Computed values

rhombohedral Zn2SSe (space group No. 160) was studied in GLLB-SC, where its calculated smallest direct gap equals 2.462 eV.
An atomically thin sheet of titanium tin sulfide Ti3SnS8 (on the lattice of Zr3SnS8) was studied in DFT (r2SCAN), where its electron affinity equals 6.71 eV.
matlockite-type CaFCl (+3.6% biaxial strain in the (100) plane) was studied in AM05, where its calculated band gap equals 5.68 eV.
Experiment gives AlGaO3 (alloy, R-3c) a band gap of 6.45 eV (film, XPS energy-loss onset). rhombohedral aluminum gallium oxide AlGaO3 (space group No. 161) (+2% biaxial strain in the (11-20) plane, other dimensions held) was studied in HSE06@PBE, where its calculated band gap equals 5.24 eV.
Within PBE+D3, trigonal indium aluminum phosphide In2AlP3 (space group No. 156) is found to have a calculated smallest direct gap of 1.181 eV.
Within EAM (force field), orthorhombic W-Re compound WRe7 (space group No. 47) (+3% uniaxial strain along [100]) is found to have a volume of 15.1 Å³/atom.
orthorhombic lead zirconium titanium oxide Pb3ZrTi2O9 (space group No. 65) was studied in DFT (PBEsol), where its electron effective mass equals 0.69 m_e.
Experimentally, unstrained BiCuSeO (ZrSiCuAs type, P4/nmm) has a band gap of 0.8 eV (indirect). Within DFT (r2SCAN), tetragonal BiCuSeO (space group No. 129) (-3% biaxial strain in the (110) plane, other dimensions held) is found to have a calculated band gap of 0.82 eV.
In experiments on unstrained BN (cubic), the electronic permittivity is 4.5 (polycrystal, 298 K, hot-pressed compact of crystallites, infrared reflectivity oscillator analysis). In experiments on unstrained BN (cubic, F-43m), the refractive index is 2.12. wurtzite boron nitride (+1.5% biaxial strain in the (10-10) plane, other dimensions held) was studied in DFT (PBEsol), where its lowest optical phonon at the zone centre (negative if imaginary) equals 464.6 cm⁻¹, its mean electronic relative permittivity equals 4.670 and its long-wavelength refractive index (mean over directions) equals 2.161.
Within DFT (PBEsol), tetragonal barium scandium hafnium oxide BaSc2HfO6 (space group No. 123) is found to have an electron effective mass of 0.58 m_e.
Within DFT (PBE), tetragonal Zn3SSe2 (space group No. 119) is found to have a shear modulus (Hill average) of 28.91 GPa, a Young's modulus (Hill average) of 74.86 GPa, an elastic constant C11 of 106.7 GPa, an elastic constant C12 of 27.43 GPa and an elastic constant C13 of 48.73 GPa.
CdHgBr4 (space group C2/m) was studied in PBE+D3(BJ), where its hole mass (harmonic mean over directions) equals 0.979 m_e, its shear modulus (Hill average) equals 7.59 GPa, its Young's modulus (Hill average) equals 20.13 GPa and its Poisson's ratio (Hill average) equals 0.326.